Calculations on NaBi2 (P4/nmm) with r2SCAN+rVV10 yield a calculated density of 6.62 g/cc, an E_coh per atom of 2.18 eV atom⁻¹ and a N(EF) of 0.309 per eV per atom. Calculations on V5O12 (P-1) with r²SCAN yield a V/N of 15.0 Å³/atom. Calculations on MgZnAl4O8 (R3m) with an optimally tuned hybrid with spin-orbit coupling yield a theoretical band-gap energy of 7.43 eV. With r²SCAN, we obtain for WSb2O6 (Pc) a net magnetic moment μ of 0.00 μB per atom. Calculations on interstitial H in W4ReSi10 (I4/m) with r²SCAN yield a binding energy of a single interstitial H atom of -1.92 eV, a ΔV_rel(H_i) of 3.8 Å³ and a Δμ_tot of the cell upon incorporation of a single H atom of 0.00 Bohr magnetons. Calculations on the (101) surface of AgIn5Hf2(BO3)8 (P-1) with r²SCAN yield a surface energy σ of 0.90 J/m^2. With r²SCAN, we obtain for Cu2Ta4O11 (C2/c) a bulk elastic modulus of 195 GPa. Calculations on Mg6NbSb2N9 (C2/m) with r2SCAN+rVV10 yield a theoretical band-gap energy of 2.10 eV. With r2SCAN+rVV10, we obtain for Cu2MgGeSe4 (Pmn21) a calculated density of 5.02 g/cc, a decomposition energy (negative if stable) of 27 meV atom⁻¹ and an E_coh per atom of 3.68 eV atom⁻¹. Calculations on Zr2(CN2)N2 (P-3m1) with r²SCAN yield a formation energy of -1.28 eV atom⁻¹. With r²SCAN, we obtain for Ag5Nb8O24 (P1) (remark: the magnetic order is undecided) a net magnetic moment μ of 0.08 μB per atom. Calculations on Ba2WO5 (Pnma) with HSE06 yield a theoretical band-gap energy of 4.36 eV. Measurements on Ba2WO5 (Pnma) find a band gap of 3.9 eV (powder, UV-vis diffuse reflectance). With r2SCAN, with faces that a learned potential relaxed and DFT didn't, we obtain for PrZnAsO (P4/nmm) a formation energy of a 5 nm nanoparticle from MLIP-relaxed slabs (no DFT relaxation) of -1.829 eV atom⁻¹. Calculations on Sr3Cd2As2Se2 (Pnnm) with r2SCAN+rVV10 yield a formation energy of -1.36 eV atom⁻¹. With r²SCAN, we obtain for the (001) RhZr2Te6 surface (C2/m) a surface energy σ of 0.04 J/m^2. With r²SCAN, we obtain for the (110) CsCl-type HfNi surface (nonmagnetic calculation) a workfunction of 3.91 eV.